First-principles data

CsHgScSe3 (space group No. 63) by r²SCAN+rVV10 (remark: without LO-TO splitting) → top zone-centre optical mode 245 cm⁻¹
CsYZnSe3 (space group No. 63) by r²SCAN+rVV10 (remark: without LO-TO splitting) → top zone-centre optical mode 239 cm⁻¹
Sb2SiO5 (space group No. 14) by DFT (PBEsol) (remark: without LO-TO splitting) → top zone-centre optical mode 987 cm⁻¹
DySc(BO3)2 (space group C2) by r2SCAN meta-GGA (remark: without LO-TO splitting) → top zone-centre optical mode 1322 cm⁻¹
BaCa2GeF2 (space group No. 164) by r2SCAN meta-GGA (remark: without LO-TO splitting) → top zone-centre optical mode 370 cm⁻¹
disodium cyanamide (space group No. 12) by r²SCAN+rVV10 (remark: without LO-TO splitting) → top zone-centre optical mode 2051 cm⁻¹
LaScN2 (space group No. 166) by r²SCAN+rVV10 (remark: without LO-TO splitting) → top zone-centre optical mode 558 cm⁻¹
Cs2Pb2Si4O11 (space group No. 5) by r2SCAN meta-GGA (remark: without LO-TO splitting) → top zone-centre optical mode 1092 cm⁻¹
Tl2ThSnTe4 (space group No. 12) by r²SCAN+rVV10 (remark: without LO-TO splitting) → top zone-centre optical mode 138 cm⁻¹
BaBO2(OH) (space group No. 14) by r2SCAN meta-GGA (remark: without LO-TO splitting) → top zone-centre optical mode 3000 cm⁻¹
gallium(III) sulfide (space group No. 44) by r2SCAN meta-GGA (remark: without LO-TO splitting) → top zone-centre optical mode 406 cm⁻¹ [experimental value: Ga2S3 (Cc): highest zone-centre phonon = 411 cm⁻¹ (powder, infrared spectroscopy)]
TlSCN (space group Pbcm) by r²SCAN+rVV10 (remark: without LO-TO splitting) → top zone-centre optical mode 2047 cm⁻¹
Na2CdSiO4 (space group No. 31) by r2SCAN meta-GGA (remark: without LO-TO splitting) → top zone-centre optical mode 915 cm⁻¹
K3MgF5 (space group No. 123) by r2SCAN meta-GGA (remark: without LO-TO splitting) → top zone-centre optical mode 525 cm⁻¹
Cs2OsO4 (space group No. 122) by r2SCAN meta-GGA (remark: without LO-TO splitting) → top zone-centre optical mode 885 cm⁻¹
Cu2AsPS2 (space group No. 20) by r2SCAN meta-GGA (remark: without LO-TO splitting) → top zone-centre optical mode 426 cm⁻¹